Computed values

Task: estimate the vdW-DF2 result for Zn₂CaP₂ in P3̄m1, no. 164.
Answer: formation energy -0.74 eV/atom

Task: estimate the r2SCAN+D4 result for B2 AgLa.
Answer: volume 27.5 Å³/atom
As measured, it has a volume of 26.58 Å³/atom (diffraction).

Task: estimate the DFT (LDA) result for PdMn in Pm3̄m, no. 221.
Answer: spin moment of Mn 3.39 μB
In the lab, PdMn (P4/mmm) shows an ordered moment of 4.4 μB (for Mn, neutron diffraction).

Task: estimate the vdW-DF2 result for TiOCl in Pmmn, no. 59.
Answer: spin moment of Ti 0.64 μB

Task: estimate the RPBE result for TbN in Fm3̄m, no. 225.
Answer: isotropic shear modulus 114 GPa, isotropic Young's modulus 273 GPa, isotropic Poisson's ratio 0.194, elastic constant C11 297 GPa, elastic constant C12 74.4 GPa and elastic constant C13 74.4 GPa

Q: What does r2SCAN+rVV10 give for Au₂Ti in I4/mmm, no. 139?
A: The cohesive energy is 4.67 eV per atom.

Task: estimate the rev-vdW-DF2 result for Ti2GeC MAX phase in P63/mmc.
Answer: volume 13.2 Å³/atom

Q: What does DFT-r2SCAN give for Au₃Y in Pmmn, no. 59?
A: The volume is 19.8 Å³/atom.

Task: estimate the r2SCAN, at 300 K with vibrations result for CaWO4 in I41/a.
Answer: volume 13.2 Å³/atom
Experimentally, it has a volume of 13.04 Å³/atom (298 K, diffraction).

Task: estimate the MS2 result for Rh₂Si in Pnma, no. 62.
Answer: spin moment of Rh 0.00 μB

Task: estimate the r2SCAN+rVV10 result for spinel Fe₂MnO₄ in Fd3̄m, no. 227.
Answer: elastic constant C33 228 GPa, elastic constant C44 80.6 GPa and elastic constant C66 80.6 GPa

Q: What does DFT-r2SCAN give for B2 TlBr?
A: The TO phonon at Γ is 33.4 cm⁻¹.
When it is measured, the zone-centre TO phonon is 43 cm⁻¹ (infrared reflectivity oscillator fit).

Q: What does DFT-r2SCAN give for MgO?
A: The highest phonon at Γ with LO-TO splitting is 719 cm⁻¹ and the LO phonon at Γ is 719 cm⁻¹.
In experiments on it, the zone-centre LO phonon is 718 cm⁻¹ (cubic, 298 K).

Task: estimate the DFT-r2SCAN result for rhombohedral Sb₂Te₃.
Answer: volume 34.2 Å³/atom
In experiments on Sb2Te3 (R-3m), the volume is 31.24 Å³/atom (diffraction).

Task: estimate the DFT-HSE06 result for plattnerite (PbO₂).
Answer: computed least direct gap 0.41 eV

Q: What does HSE06+D3 give for B2 ScRu in Pm-3m?
A: The volume is 15.4 Å³/atom.
In experiments on it, the volume is 16.43 Å³/atom (diffraction).